First-principles data

According to DFT-r2SCAN, rhombohedral Mn2Pd4InP (space group R-3m, no. 166) has a computed band gap of 0.00 eV.
According to HSE06+BSE, monoclinic Sn2H2Cl4 (space group P2_1/c, no. 14) has an EB of the lowest-lying direct exciton of 0.949 eV, a lowest optically allowed excitonic transition energy of 3.495 eV and a refractive index at 589 nm including excitonic effects of 2.080.
At the DFT-r2SCAN level, monoclinic Ca2Ag2ZnNi7 (space group Pm, no. 6) shows a ΔHf of -0.06 eV atom⁻¹.
At the TM level, triclinic SrCu2AsF8 (space group P-1, no. 2) (remark: doubtful: it includes the strain energy of another functional's geometry) shows a ΔHf of -2.20 eV atom⁻¹.
According to DFT-HSE06, trigonal Ru6PtNi2 (space group P-3m1, no. 164) (on the lattice of Fe6PtNi2) has a computed band gap of 0.00 eV.
According to HSE06@PBE, KH2PO3S (space group Cm) has a computed band gap of 6.00 eV.
When MgGeO3 (R-3) is measured, the volume is 9.67 Å³/atom (diffraction). At the DFT-r2SCAN level, ilmenite-type magnesium metagermanate shows a volume of 9.7 Å^3/atom.
Experiment gives Xe (Fm-3m) at ambient pressure a band gap of 9.28 eV (experimental value quoted from Haensel et al.). At the HSEsol level, hexagonal xenon (space group P6_3/mmc, no. 194) (at 4.5 GPa) shows a computed direct band gap of 7.489 eV and a hole conductivity effective mass (directional harmonic mean) of 0.855 m_e.
At the MACE-MPA-0 (machine-learned potential) level, orthorhombic PbPd6Bi (space group Amm2, no. 38) shows a B0 of 130 GPa.
At the SevenNet-l3i5 (machine-learned potential) level, cubic CuVO3 (space group Im-3, no. 204) (-2% biaxial strain in the (001) plane) shows a volume of 9.8 Å^3/atom.
At the WC level, hexagonal ScGaO3 (space group P6_3/mmc, no. 194) (on the lattice of ScInO3) shows an effective mass of electrons of 0.23 m_e.
At the EAM (force field) level, orthorhombic PdAu5Ag4 (space group Cmmm, no. 65) shows a frequency of the lowest Γ-point optical mode (negative values denote imaginary frequencies) of 50.88 cm⁻¹.
At the r2SCAN0 level, rhombohedral Y6WS12 (space group R-3, no. 148) (-2.4% biaxial strain in the (0001) plane, other dimensions held) shows a computed direct band gap of 2.239 eV.
According to CHGNet 0.3.0 (machine-learned potential), tetragonal Ba2YFe3O8 (space group P4/mmm, no. 123) (-1.5% biaxial strain in the (100) plane) has a volume of 13.4 Å^3/atom.
At the DFT-r2SCAN level, orthorhombic Hg3ZnS2Se2 (space group Cmm2, no. 35) (-3% uniaxial strain along [100], other dimensions held) shows an energy relative to the unstrained structure of 6.248 meV atom⁻¹ and a longitudinal stress in uniaxial tension (+) or compression (−) of -2.510 GPa.
At the DFT-r2SCAN level, tetragonal Y2Sc2O (space group P4/mmm, no. 123) shows a lattice parameter a of 5.087 Å, a unit-cell parameter c of 4.242 Å, a ρ of 4.292 g/cc, an avg. NN distance rNN of 2.528 Å, a shortest center-to-vertex distance in the O coordination polyhedron of 2.121 Å and a distance from oxygen to the furthest atom in its first coordination sphere of 2.121 Å.